Calculated properties

| formula | symmetry | system | expt. | theory | remark | result |
|---|---|---|---|---|---|---|
| FeCuP | P4/nmm, #129 | - | - | GGA-PBEsol | - | bulk modulus B 186 GPa |
| delta-AuSn | P63/mmc, #194 | - | - | GGA-PBEsol | - | Debye temperature from elastic wave velocities 168.6 K |
| Rb2SeO2F4 | I4/m, #87 | same cell size and shape as Rb2TeO2F4 | - | r2SCAN meta-GGA | - | average nearest-neighbor distance ⟨dNN⟩ 2.051 Å; mean Se-site bond distance (CN = 6) 1.780 Å |
| VWO2 | R-3m, #166 | - | - | PBEsol+DMFT | - | computed band gap 0.0 eV |
| RuCuAl | Fmmm, #69 | - | - | r2SCAN meta-GGA | - | atomic volume 13 Å^3/atom |
| Na2TiTeO6 | R3 | -0.8% biaxial strain in the (0001) plane | - | MGGAC | - | computed direct gap Eg,dir 3.799 eV |
| Li3In | Fm-3m, #225 | at 3 GPa | - | GGA-PBEsol | - | computed band gap 0.0 eV |
| NbRu3Si2 | P4/mmm, #123 | - | - | HSE06 hybrid DFT | - | DOS within ~0.2 eV of EF 0.415 states/eV per atom |
| SrPb3Se4 | Cmmm, #65 | - | - | GGA-PBEsol | - | Hill shear modulus 27.77 GPa; Young's modulus (Voigt–Reuss–Hill average) 70.62 GPa; νH 0.272; polycrystalline longitudinal sound velocity 3.466 km s⁻¹; transverse elastic wave velocity in the polycrystal 1.941 km s⁻¹ |
| LaCo2BSi | I4mm | - | - | SOGGA | - | atomic volume 14 Å^3/atom |
| CaInVF6 | P312, #149 | -1.5% axial strain in the [0001] direction | - | WC | - | net magnetization 0.2 μ_B/atom |
| ScBrI2 | C2/m, #12 | at 6 GPa | - | rVV10 | - | computed direct gap Eg,dir 0.911 eV |
| Zr6NiInGa | P-6, #174 | - | - | r2SCAN meta-GGA | - | E_form -0.4 eV per atom |
| GaAlNP | Pmn21, #31 | - | - | PBEsol+D4 | - | atomic volume 15 Å^3/atom |
| SnGe | P-3m1, #164 | at 4 GPa | - | HSE06 hybrid DFT | without LO-TO splitting | highest-frequency Γ mode without LO–TO splitting 261 1/cm |
| MgZn3Se2Te2 | P3m1 | -3.6% biaxial strain in the (0001) plane, other dimensions held | - | SevenNet-0 (machine-learned potential) | without LO-TO splitting | highest-frequency Γ mode without LO–TO splitting 307 1/cm |
| MgSnN2 | I-42d, #122 | uniaxial ε_[100] = +2%, ε⊥ = 0 | unstrained MgSnN2 (alloy, Fm-3m): band gap = 2.3 eV | DSH | - | computed direct gap Eg,dir 2.318 eV |
| AlB6N4P3 | R3m, #160 | - | - | MACE-MPA-0 (machine-learned potential) | - | bulk modulus B 233 GPa |
| Zn4SSe2Te | Pmm2, #25 | - | - | HISS | - | lowest Γ-point phonon frequency excluding acoustic modes (imaginary reported as negative) 56.84 1/cm |
| MoNi2 | P6/mmm, #191 | - | - | r2SCAN+rVV10 | - | E_form 0.0 eV per atom |
| LiAg4H5 | I4/m, #87 | same cell size and shape as LiAg4F5 | - | GGA-PBEsol | without LO-TO splitting | highest-frequency Γ mode without LO–TO splitting 1051 1/cm |
| MoWAl | I4mm, #107 | - | - | HSE06 hybrid DFT | - | computed band gap 0.0 eV |
| KInS2 | I-4m2, #119 | - | KInS2 (C2/c): volume = 27.91 Å³/atom (diffraction) | r2SCAN meta-GGA | - | atomic volume 26 Å^3/atom |
| PN2Br5 | P1, #1 | - | - | rVV10 | - | E_form -0.4 eV per atom |
| Hf6N2O | P-31m, #162 | at 2.5 GPa | - | GGA-PBEsol | without LO-TO splitting | highest-frequency Γ mode without LO–TO splitting 543 1/cm |
| stannite Cu2ZnGeS4 | - | biaxially strained by -1.5% in the (001) plane | unstrained Cu2ZnGeS4 (stannite, I-42m): band gap = 2.25 eV (300 K, direct) | M05-2X | - | computed direct gap Eg,dir 4.550 eV |
| Sr8CoIrAu2 | I4/mmm | - | - | HSE06 hybrid DFT | doubtful | atomic volume 37 Å^3/atom |
| MgCu2Zn2O5 | R3m, #160 | - | - | r2SCAN meta-GGA | - | computed band gap 0.0 eV |
| In5AlP4As2 | P3m1, #156 | - | - | r2SCAN meta-GGA | without LO-TO splitting | highest-frequency Γ mode without LO–TO splitting 458 1/cm |
| Y4PSbBi2 | P2/m, #10 | - | - | r2SCAN+D3(BJ) | - | atomic volume 28 Å^3/atom |
| B1 NaH | - | - | a = 4.89 Å (rock salt), density = 1.39 g/cm³ (relative density) | GGA-PBEsol | - | lattice parameter a 4.795 Å; density 1.446 g cm⁻³; average nearest-neighbor distance ⟨dNN⟩ 2.397 Å; mean nearest-neighbour (NN) distance of sodium for a coordination number of 6 2.397 Å |
| BaMg2SeS2 | Immm | - | - | evGW@r2SCAN | - | computed band gap 3.6 eV |